Formula	Space group	Functional	Remark	E_f [eV per atom]	expt.
monoclinic In2BNAs2	Cm	r2SCAN	-	-0.11	-
monoclinic LaNiAl	C2/m	r2SCAN	-	-0.54	-
cubic Zr7In	Fm-3m	r2SCAN	-	-0.08	-
hexagonal Mg3Ir2RhSi3	P-62m	PBEsol	-	-0.53	-
monoclinic MgAu2Sn	Pm	WC	doubtful: it includes the strain energy of another functional's geometry	-0.34	-
rhombohedral Sc2O3	R-3	LDA	doubtful: it includes the strain energy of another functional's geometry	-3.87	Sc2O3 (Ia-3): formation enthalpy -1870 kJ/mol
AlIn2Se2S2	C2/m	LDA	-	-0.67	-
rhombohedral VCl3	R-3c	LDA	-	-1.46	VCl3 (R-3): formation enthalpy -580.8 kJ/mol (298 K, standard value quoted from the CRC Handbook)
tetragonal TaAu	P4/mmm	rMS-RPBEl	-	-0.12	-
rhombohedral Sr2ScBiO6	R-3	r2SCAN	-	-2.67	-
Cd3HgZn2Te6	Cm	PBEsol+D3(BJ)	doubtful: it includes the strain energy of another functional's geometry	-0.22	-
monoclinic Mg2AlGeP	P2_1/m	HSE06	doubtful: it includes the strain energy of another functional's geometry	-0.36	-